Q: What does DFT-HSE06 give for wurtzite GaN with Be on 8.33% of the cation sites and Ge on 8.33% of the cation sites (stress-free, one quasi-random Ga40Be4Ge4N48 cell) (remark: not checked against measurements)?
A: The a-axis lattice parameter is 3.152 Å and the cell length c is 5.125 Å.

Q: What does DFT (LDA) give for perovskite SrHfO3 with 6 Ca for Sr in 8 formula units (one quasi-random cell, stress-free, space group P21/m, pseudocubic axes a ≤ b ≤ c) (remark: not checked against measurements)?
A: The cell length a is 3.957 Å, the b is 3.964 Å, the unit-cell dimension c is 3.974 Å, the V/f.u. is 62.30 Å^3, the avg. ∠M–X–M (X = anion linking MX₆ octahedra) is 147.3 deg and the greatest deviation of any interaxial angle from 90° is 1.6 deg.

Task: estimate the r²SCAN+rVV10 result for wurtzite AlN with Ca on 25% of the cation sites and Ti on 25% of the cation sites (stress-free, one quasi-random Al24Ca12Ti12N48 cell) (remark: not checked against measurements).
Answer: a-axis lattice parameter 3.334 Å and cell length c 5.116 Å

Task: estimate the DFT (LDA) result for Sc-substituted GaN in the rocksalt structure (Sc cation-site fraction 20.8%) (zero stress, one Ga38Sc10N48 special quasirandom structure (SQS)).
Answer: a-axis lattice parameter 4.242 Å

Task: estimate the DFT-PBEsol result for B-substituted wurtzite GaN (4.17% cation-site substitution) ((0001) film, in-plane biaxial strain 0%, a single quasi-random Ga46B2N48 configuration) (remark: not checked against measurements).
Answer: a-axis lattice parameter 3.156 Å and cell length c 5.144 Å

Task: estimate the DFT-PBEsol result for perovskite CaTiO3 with 6 Hf for Ti in 8 formula units (one quasi-random cell, stress-free, space group P1, pseudocubic axes a ≤ b ≤ c) (remark: not checked against measurements).
Answer: cell length a 3.923 Å, b 3.932 Å, unit-cell dimension c 3.959 Å, V/f.u. 61.05 Å^3, avg. ∠M–X–M (X = anion linking MX₆ octahedra) 147.2 deg and greatest deviation of any interaxial angle from 90° 1.8 deg

Task: estimate the DFT-PBEsol result for Zr-substituted perovskite CaTiO3 (6 Zr on Ti sites per 8 formula units) (one SQS supercell relaxed to zero stress, P21 symmetry, pseudocubic a ≤ b ≤ c) (remark: not checked against measurements).
Answer: cell length a 3.944 Å, b 3.944 Å, unit-cell dimension c 3.966 Å, V/f.u. 61.66 Å^3, avg. ∠M–X–M (X = anion linking MX₆ octahedra) 146.5 deg and greatest deviation of any interaxial angle from 90° 1.9 deg

Task: estimate the DFT-PBEsol result for cubic tantalum metal [#229] (at a constant hydrostatic pressure of 4 GPa).
Answer: a-axis length 3.260 Å
Experiment gives Ta (cubic, Im-3m) at ambient pressure a = 3.303 Å.

Task: estimate the DFT-PBEsol result for wurtzite AlN with Mg on 8.33% of the cation sites and Zr on 8.33% of the cation sites ((0001) film at +2% biaxial strain, one quasi-random Al40Mg4Zr4N48 cell) (remark: not checked against measurements).
Answer: a-axis lattice parameter 3.246 Å and cell length c 4.917 Å

Task: estimate the DFT (LDA) result for the perovskite modification of KNbO3 ((001) film, +2% biaxial epitaxial strain, Amm2, apc ≤ bpc) (remark: not checked against measurements).
Answer: cell length a 4.043 Å, b 4.043 Å, unit-cell dimension c 3.906 Å, V/f.u. 63.86 Å^3 and avg. ∠M–X–M (X = anion linking MX₆ octahedra) 171.1 deg

Task: estimate the DFT-r2SCAN result for trigonal Cu4NaS4 [#164].
Answer: a-axis length 3.796 Å and cell length c 12.084 Å
Measurements on it find a = 3.83, c = 12.07 Å.

Task: estimate the DFT-r2SCAN result for La2PBr2 [P-3m1] (remark: without dispersion, so weakly bound layers or chains may lie too far apart).
Answer: a-axis length 4.274 Å and cell length c 10.350 Å

Task: estimate the r²SCAN+rVV10 result for zinc blende GaN doped with 8.33% In on the cation sites (zero stress, one Ga44In4N48 special quasirandom structure (SQS)) (remark: not checked against measurements).
Answer: a-axis lattice parameter 4.530 Å

Task: estimate the DFT-PBEsol result for hexagonal PbPt.
Answer: a-axis length 4.298 Å and cell length c 5.478 Å
In the lab, PbPt (P63/mmc) shows a = 4.258, c = 5.467 Å (anti-NiAs type, 298 K).

Task: estimate the DFT-r2SCAN result for layered hexagonal GaN with buckling suppressed by constraint (film constrained in plane to the (0001) net of the wurtzite phase, equibiaxial strain +3%) (remark: not checked against measurements).
Answer: a-axis lattice parameter 3.279 Å and cell length c 4.811 Å

Task: estimate the DFT (LDA) result for wurtzite Al0.75Sc0.25N with Zn on 12.5% of the cation sites and compensating vacancies on 4.17% of the N sites (zero stress, one Al30Sc12Zn6N46 special quasirandom structure (SQS)) (remark: not checked against measurements).
Answer: a-axis lattice parameter 3.237 Å and cell length c 4.936 Å

Q: What does r²SCAN+rVV10 give for polar orthorhombic (Pca21) Hf0.5Zr0.5O2 with Ba on 6.25% of the cation sites and Ta on 12.5% of the cation sites (stress-free, one quasi-random Hf13Zr13Ta4Ba2O64 cell) (remark: not checked against measurements)?
A: The a-axis lattice parameter is 5.287 Å, the lattice parameter b is 5.079 Å and the cell length c is 5.086 Å.

Q: What does DFT-PBEsol give for rock salt Al0.67Sc0.33N with Ge on 12.5% of the cation sites and compensating vacancies on 4.17% of the cation sites (stress-free, one quasi-random Al24Sc16Ge6N48 cell) (remark: not checked against measurements)?
A: The a-axis lattice parameter is 4.229 Å.

Task: estimate the DFT (LDA) result for Be-substituted polar orthorhombic Hf0.5Zr0.5O2 with Be on 3.12% of cation sites and 1.56% of the O sites vacant to compensate it ((001) film, in-plane biaxial strain +2%, a single quasi-random Zr16Hf15BeO63 configuration) (remark: not checked against measurements).
Answer: a-axis lattice parameter 5.294 Å, lattice parameter b 5.095 Å and cell length c 4.967 Å

Q: What does DFT-PBEsol give for rutile TiO2 with 2 Al for Ti and 1 O vacancy in 16 formula units (lowest arrangement found, (100) film at +2% biaxial strain, space group P1, the ideal rutile cell's axes) (remark: not checked against measurements; the rutile cell can't hold a distortion that may lower it)?
A: The cell length a is 4.480 Å, the b is 4.672 Å, the unit-cell dimension c is 2.992 Å, the V/f.u. is 31.30 Å^3 and the greatest deviation of any interaxial angle from 90° is 1.1 deg.

Task: estimate the DFT-r2SCAN result for LuIrSi [Pnma] (axes b < a < c).
Answer: a-axis length 6.668 Å, b 4.142 Å and cell length c 7.386 Å
When it is measured, a = 6.64, b = 4.129, c = 7.426 Å (diffraction, on the paper's own axes).

Task: estimate the r²SCAN+rVV10 result for Ga-substituted wurtzite Al0.67Sc0.33N (8.33% cation-site substitution) ((0001) film, in-plane biaxial strain -3%, a single quasi-random Al28Sc16Ga4N48 configuration) (remark: not checked against measurements).
Answer: a-axis lattice parameter 3.168 Å and cell length c 5.190 Å

Task: estimate the r²SCAN+rVV10 result for Zn-Zr co-doped wurtzite AlN with 4.17% Zn and 4.17% Zr on the cation sites (zero stress, one Al44Zn2Zr2N48 special quasirandom structure (SQS)) (remark: not checked against measurements).
Answer: a-axis lattice parameter 3.133 Å and cell length c 4.997 Å

Task: estimate the DFT-HSE06 result for La-doped, O-deficient Pca2_1 HfO2 with La on 6.25% of cation sites and O vacancies on 1.56% (charge-compensating) plus 3.12% (uncompensated) of the O sites (zero stress, one Hf30La2O61 special quasirandom structure (SQS)) (remark: not checked against measurements).
Answer: a-axis lattice parameter 5.268 Å, lattice parameter b 5.051 Å and cell length c 5.095 Å

Q: What does DFT-PBEsol give for polar orthorhombic (Pca21) ZrO2 with Y on 12.5% of the cation sites and Nb on 12.5% of the cation sites (zero stress, one Zr24Y4Nb4O64 special quasirandom structure (SQS)) (remark: not checked against measurements)?
A: The a-axis lattice parameter is 5.268 Å, the lattice parameter b is 5.064 Å and the cell length c is 5.090 Å.

Q: What does DFT-r2SCAN give for Y-substituted wurtzite AlN (8.33% cation-site substitution) ((0001) film, in-plane biaxial strain +2%, a single quasi-random Al44Y4N48 configuration) (remark: not checked against measurements)?
A: The a-axis lattice parameter is 3.234 Å and the cell length c is 4.957 Å.

Q: What does DFT-PBEsol give for Zn-Hf co-doped wurtzite GaN with 16.7% Zn and 16.7% Hf on the cation sites ((0001) film, in-plane biaxial strain -2%, a single quasi-random Ga32Zn8Hf8N48 configuration) (remark: not checked against measurements)?
A: The a-axis lattice parameter is 3.195 Å and the cell length c is 5.307 Å.

Q: What does DFT-r2SCAN give for MoBe12 [I4/mmm]?
A: The a-axis length is 7.210 Å and the cell length c is 4.196 Å.
In the lab, it shows a = 7.271, c = 4.234 Å (ThMn12 type, X-ray diffraction).

Task: estimate the RPBE result for L10 AuCu (remark: the lattice has imaginary phonons at 295 K in one or more functionals).
Answer: a-axis length 2.9069 Å and cell length c 3.6649 Å
Experimentally, AuCu (P4/mmm) has a = 2.8, c = 3.67 Å (X-ray diffraction).

Task: estimate the DFT (LDA) result for Na-doped zincblende Zn0.67Mg0.33O (4.17% cation substitution) with charge-compensating vacancies on 2.08% of the O sites (zero stress, one Zn30Mg16Na2O47 special quasirandom structure (SQS)) (remark: not checked against measurements).
Answer: a-axis lattice parameter 4.520 Å

Q: What does DFT-PBEsol give for Ta-doped rutile TiO2 (4 Ta on Ti sites and 1 Ti vacancy per 12 formula units) (lowest-energy config. found, stress = 0, SG P1, ideal rutile axes, a ≤ b) (remark: not checked against measurements; the rutile cell can't hold a distortion that may lower it)?
A: The cell length a is 4.662 Å, the b is 4.662 Å, the unit-cell dimension c is 2.994 Å, the V/f.u. is 32.54 Å^3 and the greatest deviation of any interaxial angle from 90° is 0.1 deg.

Q: What does DFT-r2SCAN give for the disordered A1 (fcc) phase of Cu0.75Zn0.25?
A: The a-axis lattice constant is 3.628 Å, the average bond length between copper atoms is 2.558 Å, the average Cu-Zn bond length is 2.566 Å and the average bond length between zinc atoms is 2.628 Å.